Simulation summary

Calculations on a 2D sheet of boron nitride with r²SCAN yield a computed lowest direct bandgap of 5.372 eV. With GLLB-SC, we obtain for MgZn₂Te₃ (Cm, no. 8) a computed lowest direct bandgap of 2.127 eV. Calculations on InAlO3 (R32) with HSE06@PBE yield a computed lowest direct bandgap of 4.249 eV. With HSE06, we obtain for Al₃PAsSb (P3m1, no. 156) (in the unit cell of Ga₃PAsSb) a computed lowest direct bandgap of 1.479 eV. Calculations on CuAu-type InGaP₂ with HSEsol yield a computed lowest direct bandgap of 1.772 eV. In the lab, InGaP2 (alloy, F-43m) shows a band gap of 1.9 eV (295 K). Calculations on Rb₂AgAsI₆ (Fm-3m, no. 225) (pressure: 2 GPa) with GLLB-SC yield a computed lowest direct bandgap of 1.388 eV. Calculations on ScGe₂SbTe₅ (P3m1, no. 156) ((0001) biaxial strain, ε = -2%) with GLLB-SC yield a computed lowest direct bandgap of 0.662 eV. With AM05, we obtain for Lu2O2S (P-3m1) a computed lowest direct bandgap of 3.097 eV. Measurements on Lu2O2S (P-3m1) find an optical gap of 4.48 eV (at an unstated temperature, by diffuse reflectance, on a powder). Calculations on Mg₃Zn₅O₈ (P3m1, no. 156) (uniaxial [1-100] strain of +2%) with HSE06@PBE yield a computed lowest direct bandgap of 2.874 eV. With r²SCAN, we obtain for ZnHgSTe (Pmm2, no. 25) a computed lowest direct bandgap of 0.175 eV. Calculations on ScInO3 (R32) (+2% biaxial strain in the (0001) plane) with HSE06 yield a computed lowest direct bandgap of 4.443 eV. With HSE06@PBE, we obtain for Hf2Sn2S7Se (Cm) (+1% biaxial strain in the (001) plane) a computed lowest direct bandgap of 1.002 eV. Calculations on oldhamite (calcium sulfide) ((001) biaxial strain, ε = +0.75%) with PBE0 yield a computed lowest direct bandgap of 5.061 eV. Experimentally, unstrained CaS (NaCl type, Fm-3m) has a smallest direct gap of 5.34 eV (single crystal, 2 K, direct gap at X point). Calculations on K2TaNbO6 (Amm2) with GW (G0W0@PBE) yield a computed lowest direct bandgap of 3.057 eV. With revPBE+D3(BJ), we obtain for Al₄PSbAs₂ (I-4, no. 82) a computed lowest direct bandgap of 1.221 eV. Calculations on Sc₃Y₂N₅ (I4/mmm, no. 139) with PBE (remark: doubtful: the gap is so narrow that the bands may be crossed or inverted) yield a computed lowest direct bandgap of 0.165 eV. Calculations on Al₅InN₄As₂ (Cm, no. 8) (uniaxial [001] strain of +2.4%) with LAK yield a computed lowest direct bandgap of 0.609 eV. With HSE03, we obtain for BaPbGe₂O₆ (P4/mmm, no. 123) a computed lowest direct bandgap of 1.591 eV. With PBEsol0, we obtain for InAl₃As₄ (Amm2, no. 38) a computed lowest direct bandgap of 2.416 eV. Calculations on orthorhombic germanium monosulfide ((100) biaxial strain, ε = -1.2%) with rev-vdW-DF2 yield a computed lowest direct bandgap of 0.958 eV. As measured, unstrained GeS (Pnma) has a smallest direct gap of 1.6 eV (single crystal, room-temperature absorption). With HSE06@PBE, we obtain for CaMg₂Sb₂ (P-3m1, no. 164) (+1% uniaxial deformation along [11-20], cell otherwise fixed) a computed lowest direct bandgap of 1.899 eV. With HSE06, we obtain for AlN (P63/mmc) a computed lowest direct bandgap of 3.904 eV. When AlN (F-43m) is measured, the smallest direct gap is 5.93 eV (film, spectroscopic ellipsometry). With GW (G0W0@LDA), we obtain for lead bromide (Cmce, no. 64) ((001) biaxial strain, ε = +0.5%) a computed lowest direct bandgap of 3.831 eV. In the lab, unstrained PbBr2 (Pnma) shows an optical gap of 3.93 eV (8 K, two-photon excitation spectroscopy). With HSE06, we obtain for Sr2AgO6I (Fm-3m) (on the lattice of Ba2AgO6I) a computed lowest direct bandgap of 0.985 eV. With PBE, we obtain for NaNbS₂ (P6₃/mmc, no. 194) (in the unit cell of NaNbSe₂) a computed lowest direct bandgap of 0.961 eV. Calculations on Rb4TiSe4 (P-43m) with PBE yield a computed lowest direct bandgap of 2.292 eV. With PBE0, we obtain for HgZnSiSe2S2 (P-4) a computed lowest direct bandgap of 3.103 eV. Calculations on InGaPAs (R3m) with r²SCAN yield a computed lowest direct bandgap of 0.326 eV. With PBE, we obtain for rock-salt NaCl (Fm-3m) a computed lowest direct bandgap of 5.015 eV. As measured, it has a band gap of 8.44 eV (rock salt (B1)). With HSE03, we obtain for HfGeO4 (P4/nbm) a computed lowest direct bandgap of 5.460 eV. With HSE06@PBE, we obtain for Ga4TeSeS2 (P3m1) a computed lowest direct bandgap of 1.060 eV. Calculations on WMoO₆ (Cmm2, no. 35) (pressure: 6 GPa) with HSE06@PBE yield a computed lowest direct bandgap of 2.651 eV.